First-principles data

Task: estimate the r2SCAN result for Y3PdCd2 (space group P4/mmm).
Answer: cell volume per atom 24.4 Å³ per atom

Q: What does MS-PBEl give for cubic ZrTiMoLi intermetallic (space group F4̄3m, no. 216)?
A: The cell volume per atom is 17.0 Å³ per atom.

Q: What does PET-OMAD-S (machine-learned potential) give for monoclinic BiCdInBr₂Cl₄ (space group C2, no. 5)?
A: The cell volume per atom is 32.1 Å³ per atom.

Q: What does HSE12 give for tetragonal digallium pentatelluride (Ga₂Te₅) (space group I4/m, no. 87) (uniaxial strain ∥ [100]: +0.75%)?
A: The cell volume per atom is 32.7 Å³ per atom.

Q: What does GFN1-xTB (tight binding) give for rhombohedral ordered Sn₀.₅Ge₀.₂Si₀.₃ (space group R3m, no. 160) (at a pressure of 1 GPa)?
A: The cell volume per atom is 27.0 Å³ per atom.

Q: What does r2SCAN give for rhombohedral ordered MgSe₀.₂₅Te₀.₇₅ (space group R3m, no. 160)?
A: The cell volume per atom is 31.8 Å³ per atom.

Task: estimate the r2SCAN result for tetragonal TiCuAl₂ intermetallic (space group I4̄m2, no. 119).
Answer: cell volume per atom 14.7 Å³ per atom

Q: What does r2SCAN+D3(BJ) give for TaW5 (space group Cmmm) (-1.2% uniaxial strain along [001])?
A: The cell volume per atom is 15.9 Å³ per atom.

Q: What does Tersoff (force field) give for monoclinic Si₅Ge (space group P2₁, no. 4)?
A: The cell volume per atom is 19.2 Å³ per atom.

Task: estimate the r2SCAN result for orthorhombic Ga₂SiO₅ (space group Cmcm, no. 63).
Answer: cell volume per atom 10.0 Å³ per atom

Task: estimate the PBEsol result for TiRu2IrAl2 (space group Cmmm).
Answer: cell volume per atom 13.6 Å³ per atom

Task: estimate the LDA result for cubic niobium cobalt silicide (NbCoSi) (space group F4̄3m, no. 216) (uniaxial strain ∥ [111]: +1.5%).
Answer: cell volume per atom 14.2 Å³ per atom

Task: estimate the r2SCAN+SOC result for LaIn2BiTe4 (space group P2/m).
Answer: cell volume per atom 35.5 Å³ per atom

Q: What does vdW-DF-C09 give for rhombohedral Al₂NP (space group R3m, no. 160) (-2.4% isotropic strain within the (0001) plane)?
A: The cell volume per atom is 14.8 Å³ per atom.

Q: What does r2SCAN+D3(BJ) give for trigonal Al₂Mg₂Se₃Te₂ (space group P3̄m1, no. 164)?
A: The cell volume per atom is 25.8 Å³ per atom.

Q: What does PBEsol give for In2SSe2 (space group I41md)?
A: The cell volume per atom is 33.2 Å³ per atom.

Q: What does PBEsol give for CsNa5Bi2 (space group P3m1)?
A: The cell volume per atom is 36.4 Å³ per atom.

Q: What does PBEsol give for orthorhombic ordered In₀.₂₅Al₀.₇₅N (space group Amm2, no. 38) (uniaxial strain ∥ [100]: -0.8%)?
A: The cell volume per atom is 11.6 Å³ per atom.

Q: What does PBEsol give for monoclinic SnAu₂MgSe₃Te (space group Cm, no. 8)?
A: The cell volume per atom is 27.5 Å³ per atom.

Task: estimate the r2SCAN-L result for white tin (tin) (uniaxial strain ∥ [001]: -0.5%).
Answer: cell volume per atom 28.1 Å³ per atom
As measured, unstrained Sn (I41/amd) has a volume of 27.05 Å³/atom (diffraction).

Q: What does PET-OMAD-S (machine-learned potential) give for Ga2AlP2As (space group P-3m1)?
A: The cell volume per atom is 17.0 Å³ per atom.

Q: What does CHGNet 0.3.0 (machine-learned potential) give for hexagonal iridium monoboride (IrB) (space group P6₃/mmc, no. 194) (remark: doubtful: it relaxed to a cell whose proportions differ from the given one's by over 8%)?
A: The cell volume per atom is 10.8 Å³ per atom.

Task: estimate the PET-OMat-S (machine-learned potential) result for zinc-blende magnesium telluride (-0.8% isotropic strain within the (001) plane).
Answer: cell volume per atom 34.4 Å³ per atom
In experiments on unstrained MgTe (P63mc), the volume is 33.00 Å³/atom (diffraction).

Q: What does MACE-MPA-0 (machine-learned potential) give for trigonal barium gold cadmium arsenide (Ba₃Au₂Cd₂As₄) (space group P3̄m1, no. 164)?
A: The cell volume per atom is 28.2 Å³ per atom.

Q: What does MS-B86bl give for hexagonal Be₂Nb intermetallic (space group P6/mmm, no. 191)?
A: The cell volume per atom is 11.7 Å³ per atom.

Task: estimate the r2SCAN+SOC result for tetragonal Mo₂LaGe₂C (space group P4/mmm, no. 123).
Answer: cell volume per atom 17.0 Å³ per atom

Q: What does PET-OMAD-S+D3(BJ) (machine-learned potential) give for BeZn3Te4 (space group I-42m) (+2% biaxial strain in the (001) plane)?
A: The cell volume per atom is 25.9 Å³ per atom.

Task: estimate the r2SCAN result for GaAl2N2P (space group P3m1).
Answer: cell volume per atom 13.7 Å³ per atom

Q: What does GFN1-xTB (tight binding) give for w-boron nitride (uniaxial strain ∥ [112̄0]: +1.2%)?
A: The cell volume per atom is 6.0 Å³ per atom.
Experimentally, unstrained BN (F-43m) has a volume of 5.91 Å³/atom (diffraction).

Task: estimate the HSE06 result for monoclinic calcium silver phosphide (CaAg₂P) (space group Cm, no. 8).
Answer: cell volume per atom 22.8 Å³ per atom

Task: estimate the GFN1-xTB (tight binding) result for rhombohedral AlInPAs (space group R3m, no. 160) (-0.5% isotropic strain within the (0001) plane).
Answer: cell volume per atom 23.5 Å³ per atom

Task: estimate the PET-OMAD-S (machine-learned potential) result for CsCl-type rubidium iodide (space group Pm3̄m, no. 221).
Answer: cell volume per atom 41.2 Å³ per atom
Measurements on RbI (Fm-3m) find a volume of 49.47 Å³/atom (diffraction).